Calculated properties

At the PET-OMAD-S (machine-learned potential) level, Ge3HfO8 (P2/m) (remark: without LO-TO splitting) shows a highest phonon wavenumber at q = 0 (without LO–TO splitting) of 810 cm^-1. At the r2SCAN meta-GGA level, monoclinic Cs2SrMg2S4 (No. 12) (+1.6% equibiaxial strain in (001)) (remark: without LO-TO splitting) shows a highest phonon wavenumber at q = 0 (without LO–TO splitting) of 384 cm^-1. At the HSEsol level, LiZrBi (P4/nmm) (on the lattice of ScZrBi) (remark: without LO-TO splitting) shows a highest phonon wavenumber at q = 0 (without LO–TO splitting) of 253 cm^-1. At the MACE-MPA-0 (machine-learned potential) level, hexagonal HfZrSnC (No. 186) (remark: without LO-TO splitting) shows a highest phonon wavenumber at q = 0 (without LO–TO splitting) of 462 cm^-1. At the DFT-LDA level, tetragonal RbCl2F (No. 123) (remark: without LO-TO splitting) shows a highest phonon wavenumber at q = 0 (without LO–TO splitting) of 452 cm^-1. According to rVV10, hexagonal HfTe2 (No. 186) (remark: without LO-TO splitting) has a highest phonon wavenumber at q = 0 (without LO–TO splitting) of 175 cm^-1. At the GGA-PBEsol level, Mg3Cd3S4Se2 (P4mm) (remark: without LO-TO splitting) shows a highest phonon wavenumber at q = 0 (without LO–TO splitting) of 308 cm^-1. At the GGA-PBEsol level, trigonal CsNaMoCl6 (No. 149) (+2.4% equibiaxial strain in (0001)) (remark: without LO-TO splitting) shows a highest phonon wavenumber at q = 0 (without LO–TO splitting) of 325 cm^-1. According to MACE-MPA-0+D3(BJ) (machine-learned potential), rhombohedral Sb2Te3 (No. 166) (-0.8% strain applied along the [1-100] axis) (remark: without LO-TO splitting) has a highest phonon wavenumber at q = 0 (without LO–TO splitting) of 175 cm^-1. When unstrained Sb2Te3 (rhombohedral, R-3m) is measured, the highest zone-centre phonon is 165 cm⁻¹ (Raman spectroscopy). At the HSE06 hybrid DFT level, WPd2In (P4/mmm) (remark: without LO-TO splitting) shows a highest phonon wavenumber at q = 0 (without LO–TO splitting) of 170 cm^-1. According to PBE0-1/3, orthorhombic ordered Ga0.25Al0.75Sb0.75As0.25 (No. 25) (-0.75% equibiaxial strain in (100)) (remark: without LO-TO splitting) has a highest phonon wavenumber at q = 0 (without LO–TO splitting) of 362 cm^-1. According to GGA-PBEsol, scheelite LuNbO4 (No. 88) (+0.5% equibiaxial strain in (001)) (remark: without LO-TO splitting) has a highest phonon wavenumber at q = 0 (without LO–TO splitting) of 778 cm^-1.